First-principles data

Q: What does PBE give for Fe2CoPt (Pmm2) ((001)-plane biaxial strain: +0.8%)?
A: The average volume per atom is 13 Å³/atom.

Task: estimate the SevenNet-l3i5+D3(BJ) (machine-learned potential) result for TiO2 (P3121).
Answer: average volume per atom 17 Å³/atom
In the lab, TiO2 (P42/mnm) shows a volume of 10.39 Å³/atom (diffraction).

Task: estimate the PBE+D3(BJ) result for InGaS2 (P63mc) (on the lattice of InGaSe2).
Answer: C33 6.47 GPa and C44 5.19 GPa

Task: estimate the LDA result for TeMoO6 (P4mm).
Answer: average volume per atom 14 Å³/atom

Q: What does MACE-MPA-0 (machine-learned potential) give for TiAl3O6 (R3)?
A: The C44 is 99.51 GPa, the Poisson's ratio (Hill) is 0.280, the polycrystalline P-wave velocity is 9.440 km s⁻¹, the transverse elastic wave velocity in the polycrystal is 5.218 km s⁻¹ and the Debye temperature (elastic) is 826.9 K.

Task: estimate the HSE06@PBE result for silver nitrite (AgNO2) (Imm2) (+2.4% axial strain along [100] at fixed cross-section).
Answer: theoretical band-gap energy 2.9 eV

Task: estimate the PBE+D3(BJ) result for ScSbSeTe2 (P2_1/m) ((001)-plane biaxial strain: -3%).
Answer: direction-averaged hole mass mh (harmonic mean) 0.373 mₑ, E(ε) − E(0) 13.45 meV atom⁻¹ and average in-plane normal stress (+ tensile, − compressive) -2.570 GPa

Task: estimate the LAK result for Ca2ZrTiO6 (Fm-3m).
Answer: conduction-band effective mass 0.67 mₑ

Q: What does PBE give for a 2D slab of bismuth bromide (BiBr3)?
A: The average nearest-neighbor distance ⟨dNN⟩ is 2.906 Å, the out-of-plane distance between the outermost atoms is 3.364 Å, the unit-cell parameter a is 7.387 Å and the mean Br-site bond distance (CN = 2) is 2.906 Å.

Q: What does PBE give for CaCdF4 (P4/mmm) ((100) biaxial strain, ε∥ = +1.6%, ε⊥ = 0) (remark: without LO-TO splitting)?
A: The highest optical phonon frequency at Γ is 360 cm⁻¹.

Task: estimate the r2SCAN+D3(BJ) result for 2H-tin disulfide ((0001)-plane biaxial strain: -1.6%).
Answer: E(ε) − E(0) 6.244 meV atom⁻¹ and average in-plane normal stress (+ tensile, − compressive) -2.789 GPa

Q: What does PBEsol give for In2Al3N5 (R-3m)?
A: The average volume per atom is 10 Å³/atom.

Q: What does MACE-MPA-0 (machine-learned potential) give for Ba2TiRuO6 (Fm-3m)?
A: The average volume per atom is 13 Å³/atom.

Q: What does PW91 give for Sc5In2N7 (C2/m) ((001)-plane biaxial strain: -2.25%) (remark: doubtful)?
A: The direction-averaged hole mass mh (harmonic mean) is 0.509 mₑ.

Q: What does SCAN give for Cd3ZnSeTe3 (R3m) (under 1.5 GPa)?
A: The theoretical band-gap energy is 0.7 eV.

Q: What does PW91 give for ScCu2InO4 (P-3m1) (+2% uniaxial strain along [1-100])?
A: The theoretical band-gap energy is 0.6 eV.

Q: What does PBE give for KZn4PO3 (P-6m2)?
A: The average volume per atom is 16 Å³/atom.

Q: What does HSE06@PBE give for Al4Se3S (P3m1) (+3% biaxial strain in the (0001) plane, other dimensions held)?
A: The theoretical band-gap energy is 1.9 eV.

Task: estimate the WC result for H2PbFe2As2O10 (C2/m) ((100)-plane biaxial strain: -3%).
Answer: theoretical band-gap energy 0.0 eV

Q: What does PBEsol give for CsRbPb2I6 (P4/mmm)?
A: The E_f is -1.1 eV atom⁻¹.

Task: estimate the PBEsol result for rock-salt TiC (Fm-3m).
Answer: average volume per atom 10 Å³/atom
When it is measured, the volume is 10.13 Å³/atom (diffraction).

Q: What does PET-OMat-S (machine-learned potential) give for FeNiO2 (Fd-3m) (remark: not the ground state)?
A: The bulk modulus B0 is 163 GPa.

Task: estimate the PBE result for cubic strontium molybdate(IV) (Pm-3m).
Answer: average volume per atom 13 Å³/atom

Q: What does LDA give for TaNbP2 (Imm2) ((010)-plane biaxial strain: -0.5%)?
A: The lowest q = 0 optical phonon frequency ν_opt (minus sign if imaginary) is 164.7 cm⁻¹.